{"compound": "β-Li3Sb", "system": "-2.25% uniaxial deformation along [111]", "method": "MACE-MPA-0 (machine-learned potential)", "mean atomic volume [Å3/atom]": 17.2, "expt.": "unstrained Li3Sb (Fm-3m): volume = 17.64 Å³/atom (diffraction)"}
{"compound": "beta1-Ni3Si", "system": "-1.6% uniaxial deformation along [110]", "method": "PET-OMat-S (machine-learned potential)", "mean atomic volume [Å3/atom]": 10.6}
{"compound": "Pd", "space_group": "Fm-3m", "system": "+2.25% isotropic strain within the (001) plane", "method": "GFN1-xTB (tight binding)", "mean atomic volume [Å3/atom]": 15.8, "expt.": "unstrained Pd (Fm-3m): volume = 14.71 Å³/atom (diffraction)"}
{"compound": "boron subarsenide (B6As)", "method": "PET-OMat-S (machine-learned potential)", "mean atomic volume [Å3/atom]": 9.3}
{"compound": "B1 SiC", "method": "RPBE", "mean atomic volume [Å3/atom]": 8.5, "expt.": "SiC (R3m): volume = 10.36 Å³/atom (diffraction)"}
{"compound": "wurtzite CdTe", "space_group": "P63mc", "system": "under 4.5 GPa pressure", "method": "PET-MAD-S 1.6 (machine-learned potential)", "mean atomic volume [Å3/atom]": 32.0, "expt.": "CdTe (F-43m) at ambient pressure: volume = 34.01 Å³/atom (diffraction)"}
{"compound": "MoAg", "space_group": "P4/nmm", "method": "PET-OMat-S (machine-learned potential)", "mean atomic volume [Å3/atom]": 17.2}
{"compound": "zinc-blende AlAs", "space_group": "F-43m", "system": "-2.4% uniaxial strain along [110]", "method": "GGA-PBEsol", "mean atomic volume [Å3/atom]": 22.7, "expt.": "unstrained AlAs (F-43m): volume = 22.67 Å³/atom (diffraction)"}
{"compound": "Al2W3HfC2", "space_group": "P3m1", "method": "r²SCAN", "mean atomic volume [Å3/atom]": 13.9}
{"compound": "tetragonal WBaO4", "method": "rSCAN", "mean atomic volume [Å3/atom]": 16.7}
{"compound": "GaBP2", "space_group": "P-4m2", "method": "PET-OMAD-S (machine-learned potential)", "mean atomic volume [Å3/atom]": 15.4}
{"compound": "AlIr2W", "space_group": "P4/mmm", "method": "GGA-PBEsol", "mean atomic volume [Å3/atom]": 14.0}
{"compound": "SiS2", "space_group": "P3221", "method": "PET-OMAD-S (machine-learned potential)", "mean atomic volume [Å3/atom]": 21.0, "expt.": "SiS2 (I-42d): volume = 21.34 Å³/atom (diffraction)"}
{"compound": "hcp La", "space_group": "P63/mmc", "system": "-0.75% isotropic strain within the (10-10) plane", "method": "r²SCAN", "mean atomic volume [Å3/atom]": 37.6, "expt.": "unstrained La (Fm-3m): volume = 37.13 Å³/atom (diffraction)"}
{"compound": "NbMo2CN2", "space_group": "P-6m2", "method": "GGA-PBE", "mean atomic volume [Å3/atom]": 10.5}
{"compound": "Al2PtTi", "space_group": "P3m1", "method": "r²SCAN", "mean atomic volume [Å3/atom]": 15.7}